DFT results

Compound	Space group	Theory	Average volume per atom [Å^3/atom]	lab value
PdPt9Al2	P4/mmm	r²SCAN	14.9	-
HLaMgPb	No. 129	r²SCAN	21.9	-
B2CdFKO6Zn2	No. 163	r²SCAN	12.7	volume 12.81 Å³/atom (295 K, diffraction)
CuBr	Fm-3m	r²SCAN	19.2	CuBr (F-43m): volume 23.03 Å³/atom (diffraction)